Computed values

| Crystal | Symmetry | System | Functional | Remark | Result | measured |
|---|---|---|---|---|---|---|
| Pb2SeTe | P4/nmm | +1.6% biaxial strain in the (001) plane | GFN1-xTB (tight binding) | - | atomic volume 29.1 Å^3/atom | - |
| CsAg2YCl6 | R-3 | - | PBEsol | - | static k value 7.3 | - |
| Co1 Cu2 O4 Sr1 | P4/mmm | - | SevenNet-l3i5 (machine-learned potential) | - | bulk modulus 86 GPa | - |
| B1 CdO | - | -0.75% biaxial strain parallel to (110) | PET-OMAD-S (machine-learned potential) | - | atomic volume 12.9 Å^3/atom | unstrained CdO (Fm-3m): volume 12.95 Å³/atom (diffraction) |
| Hf$_3$Se | Cmcm | - | PBEsol | - | atomic volume 19.5 Å^3/atom | - |
| Al$_3$InSb$_2$Bi$_2$ | Fmm2 | - | PET-OMat-S (machine-learned potential) | - | atomic volume 33.3 Å^3/atom | - |
| AuCrO$_2$ | P6$_3$/mmc | - | HSE06 | not the ground state | lowest q = 0 optical phonon frequency ν$_{opt}$ (minus sign if imaginary) 58.72 cm^-1 | - |
| GaO | Immm | at 4 GPa | PBEsol | - | atomic volume 12.9 Å^3/atom | - |
| NaCl-type GaN | - | - | GAM | - | atomic volume 10.0 Å^3/atom | GaN (P63mc): volume 11.52 Å³/atom (diffraction) |
| Mg2ScPb | P4/mmm | - | RPA@r2SCAN | - | formation energy -0.28 eV per atom | - |
| NaTlS | P3m1 | - | PET-OMat-S (machine-learned potential) | - | atomic volume 29.0 Å^3/atom | - |
| SnBiF$_5$ | C2/c | - | r2SCAN | doubtful | harmonic mean of the directional hole effective masses 1.247 m₀ | - |
| Hf$_2$ZrNbN$_4$ | P4mm | - | PBEsol | - | formation energy -1.72 eV per atom | - |
| Sc$_2$HfCu | P4/mmm | - | HSE06 | - | atomic volume 20.6 Å^3/atom | - |
| La$_4$Al$_3$GaO$_{12}$ | P$\bar{1}$ | - | r2SCAN+rVV10 | - | calculated minimum direct band gap 4.375 eV | - |
| LaSeO$_3$F | P$\bar{1}$ | under uniaxial strain of -3% in the [001] direction | r2SCAN | - | lowest q = 0 optical phonon frequency ν$_{opt}$ (minus sign if imaginary) 42.35 cm^-1; direction-averaged optical dielectric constant 2.885; directionally averaged long-wavelength refractive index 1.699 | - |
| TaRhNi | P6$_3$/mmc | - | r2SCAN | - | atomic volume 13.9 Å^3/atom | - |
| BiSBr | P2$_1$/m | -0.8% biaxial strain parallel to (100) | r2SCAN+D3(BJ) | without LO-TO splitting | top zone-centre optical mode 267 cm^-1 | BiSBr (Pnma): highest zone-centre phonon 287 cm⁻¹ (at room temperature, by Raman spectroscopy, on crystals) |
| Cu2CdSnSeTe3 | Cm | +3% uniaxial strain along [010] | r2SCAN | - | unit cell dimension a 8.703 Å; unit-cell parameter b 8.972 Å; unit-cell parameter c 7.353 Å; mass per unit volume 5.854 g cm⁻³; avg. NN distance r$_{NN}$ 2.558 Å; shortest center-to-vertex distance in the Se coordination polyhedron 2.456 Å | - |
| In$_2$GaP$_3$ | Cmc2$_1$ | - | HSEsol | - | calculated band gap 1.58 eV | - |
| Hf$_2$Ir | I4/mmm | - | r2SCAN+D3(BJ)+SOC | - | formation energy -0.71 eV per atom | - |
| Al$_3$BP$_4$ | Amm2 | - | r2SCAN+D3(BJ) | - | atomic volume 18.1 Å^3/atom | - |
| GdSc$_3$In$_2$N$_6$ | P3m1 | - | PBEsol | - | formation energy -1.23 eV per atom | - |
| CsScGeBr$_6$ | P312 | - | r2SCAN+D3(BJ) | without LO-TO splitting | top zone-centre optical mode 257 cm^-1 | - |